DFT results

Task: estimate the MACE-MPA-0 (machine-learned potential) result for MgYZnGe2 [P3m1].
Answer: E_form -0.44 eV per atom

Task: estimate the PET-OMAD-S (machine-learned potential) result for trigonal InAl5As3Bi3 [P3m1, no. 156].
Answer: E_form -0.07 eV per atom

Q: What does BEEF-vdW give for tetragonal Mg4Co2Fe [I4/mmm, no. 139]?
A: The V/N is 16.9 Å³ per atom.

Q: What does PBEsol give for monoclinic NiCoZr2 [P21/m, no. 11] (at 8 GPa)?
A: The lowest optical-branch frequency at the BZ center (negative for an imaginary mode) is 98.51 cm-1.

Q: What does PBEsol give for LaAu2Zn3 [P6/mmm] (on the lattice of LaRh2Zn3)?
A: The phonon-induced electrical resistivity parallel to the basal plane at 300 K is 32.10 uOhm cm, the phonon-induced electrical resistivity in the c direction at 300 K is 16.14 uOhm cm, the electron-phonon coupling parameter is 0.817 and the electronic mean free path at T = 300 K is 5.424 nm.

Q: What does r2SCAN give for tetragonal Cd3Pt [P4/mmm, no. 123]?
A: The bulk elastic modulus is 84 GPa.

Q: What does r2SCAN give for Sc2AuZnSi2 [P-6m2]?
A: The bulk elastic modulus is 102 GPa.

Task: estimate the HSE06 result for tetragonal In2Mg6Eu [P4/mmm, no. 123] (remark: doubtful).
Answer: density of electronic states g(E) within roughly 0.2 eV on either side of the Fermi level 0.346 states/eV per atom and spin polarization ratio near the Fermi energy -1.45 %

Q: What does PBEsol give for MoW2Co [Ama2]?
A: The density of electronic states g(E) within roughly 0.4 eV on either side of the Fermi level is 1.113 states/eV per atom, the spin polarization ratio near the Fermi energy is -12.57 %, the VRH shear modulus G is 135.4 GPa, the polycrystalline Young's modulus (Hill) is 351.6 GPa, the largest normal-mode wavenumber at the simulation cell's Brillouin-zone center is 311.1 cm-1 and the highest spin moment of any atom is 0.889 Bohr magnetons.

Task: estimate the PBEsol result for rhombohedral Al7N2P4As [R3m, no. 160].
Answer: elastic stiffness coefficient c44 39.66 GPa, Poisson's ratio (Hill) 0.310, empirical-model Hv 6.300 GPa, aggregate compressional wave velocity VP 7.373 km/s, vt (polycrystal) 3.868 km/s and elastic-constant Debye temperature TD 494.4 K

Task: estimate the HSE03 result for tetragonal AuMnTiHf [P4mm, no. 99] (remark: without LO-TO splitting).
Answer: ω_max(Γ) 307 cm-1

Q: What does r2SCAN give for SrZnS2O8 [P-3m1] (remark: without LO-TO splitting)?
A: The ω_max(Γ) is 1198 cm-1.

Q: What does MACE-MPA-0 (machine-learned potential) give for orthorhombic RhIrLa [Imma, no. 74]?
A: The bulk elastic modulus is 154 GPa.

Task: estimate the r2SCAN result for orthorhombic LiSb3O4Cl2 [Amm2, no. 38].
Answer: lowest optical-branch frequency at the BZ center (negative for an imaginary mode) 80.00 cm-1, ⟨ε∞⟩ 5.144 and zero-frequency electronic refractive index (directional average) 2.268

Task: estimate the r2SCAN result for tetragonal Sn2AuSrSi [I4mm, no. 107].
Answer: density of electronic states g(E) within roughly 0.2 eV on either side of the Fermi level 0.222 states/eV per atom

Task: estimate the HSE06 result for hexagonal NaBrF2 [P63/mmc, no. 194] (-1.5% [0001] uniaxial strain, lateral dimensions fixed).
Answer: calculated Eg 3.24 eV

Q: What does PET-OMat-S (machine-learned potential) give for tetragonal Al2Mg6La [P4/mmm, no. 123] (remark: without LO-TO splitting)?
A: The ω_max(Γ) is 360 cm-1.

Task: estimate the PBEsol result for hexagonal GaZnMo4C2 [P-6m2, no. 187].
Answer: E_form -0.13 eV per atom

Q: What does HSE06+D3 give for GaCl2Br [C2/m] (at 6 GPa) (remark: without LO-TO splitting)?
A: The ω_max(Γ) is 459 cm-1.

Q: What does PBEsol+SOC give for trigonal RuNbHfN3 [P312, no. 149]?
A: The calculated Eg is 0.00 eV.

Q: What does DSH+SOC give for trigonal LuLa3O6 [P3m1, no. 156] (under uniaxial strain of +1.2% in the [0001] direction)?
A: The calculated Eg is 6.48 eV.

Task: estimate the MACE-MPA-0 (machine-learned potential) result for tetragonal MgB2GeN4 [I-42m, no. 121] (under uniaxial strain of +2.4% in the [100] direction).
Answer: strain energy per atom 3.338 meV atom⁻¹ and σ (uniaxial, tension positive) 5.311 GPa

Task: estimate the r2SCAN result for orthorhombic NbZrHf2N4 [Pmmm, no. 47].
Answer: E_form -1.71 eV per atom

Task: estimate the WC result for rhombohedral Sn2Cu [R-3m, no. 166] (keeping the AuSn2 lattice) (remark: doubtful).
Answer: ⟨vF⟩ 9.023 10⁵ m/s

Q: What does PET-MAD-S 1.6 (machine-learned potential) give for rhombohedral ordered GaP0.8Sb0.2 [R3m, no. 160]?
A: The elastic stiffness coefficient c44 is 39.48 GPa, the Poisson's ratio (Hill) is 0.246, the empirical-model Hv is 6.545 GPa, the aggregate compressional wave velocity VP is 5.328 km/s, the vt (polycrystal) is 3.094 km/s and the elastic-constant Debye temperature TD is 365.9 K.

Task: estimate the PET-OMat-S (machine-learned potential) result for Cs2MoF5 [P4/mmm] (remark: not the ground state).
Answer: lowest optical-branch frequency at the BZ center (negative for an imaginary mode) 36.03 cm-1

Q: What does r2SCAN give for tetragonal AlPd2Nb [P4/mmm, no. 123] (at 8 GPa)?
A: The density of electronic states g(E) within roughly 0.2 eV on either side of the Fermi level is 0.543 states/eV per atom and the ⟨vF⟩ is 5.037 10⁵ m/s.

Q: What does PBEsol give for Ba2Cu3Ga [Pmm2]?
A: The bulk elastic modulus is 44 GPa.

Q: What does HSE06 give for orthorhombic MoScN3 [Ama2, no. 40] (under biaxial strain of +4.5% in the (100) plane, other dimensions fixed)?
A: The mean NN distance is 1.907 Å, the minimum first-shell distance around N is 1.766 Å and the maximum distance from N to its first-shell neighbors is 1.950 Å.

Task: estimate the rev-vdW-DF2 result for tetragonal ordered Ca5Mg0.5Cd0.5 [I4/mmm, no. 139] (remark: doubtful: it includes the strain energy of another functional's geometry).
Answer: E_form -0.07 eV per atom

Task: estimate the HSE06 result for cubic TlNiCoMn [F-43m, no. 216] (remark: without LO-TO splitting).
Answer: ω_max(Γ) 205 cm-1

Experiment gives CoPt3 (Pm-3m) a saturation moment per atom of 0.61 μB.
Task: estimate the LDA (VWN) result for L12 CoPt3.
Answer: magnetic moment 0.69 Bohr magnetons per atom